First-principles data

When unstrained Li2GeO3 (Cmc21) is measured, the volume is 10.66 Å³/atom (diffraction). When Li2GeO3 (space group Cmc21) (under biaxial strain of +0.5% in the (010) plane) is calculated with PET-OMat-S+D3(BJ) (machine-learned potential), the volume per atom is 10.6 Å³ per atom.
When ordered BeZn0.5Cd1.5O3 (space group P1) is calculated with HSE06@PBE, the computed bandgap is 2.21 eV.
We ran PET-OMat-S (machine-learned potential) on Ni3AgCu2Sn2 (space group Pmm2) (+1.2% biaxial strain in the (001) plane) and found that its volume per atom is 14.5 Å³ per atom.
In experiments on GaAs (F-43m), the volume is 22.59 Å³/atom (diffraction). We ran SCAN on ZB GaAs and found that its volume per atom is 22.7 Å³ per atom.
We ran GGA-PBE on LiCrAsBr (space group P3m1) and found that its electron effective mass m* is 1.00 m_e.
When RhCo (space group R-3m) (at 4.5 GPa) is calculated with GGA-PBEsol, the volume change is -1.800 %.
We ran MACE-MPA-0 (machine-learned potential) on TaSbS5 (space group I4mm) and found that its volume per atom is 35.5 Å³ per atom.
When Mg2CdZn3O6 (space group P3m1) (+2% biaxial strain in the (11-20) plane, other dimensions held) is calculated with GGA-PBE, the average nearest-neighbor distance is 2.191 Å, the distance from cadmium to the closest atom in its first coordination shell is 2.372 Å and the d_max from Cd to its first coordination shell is 2.392 Å.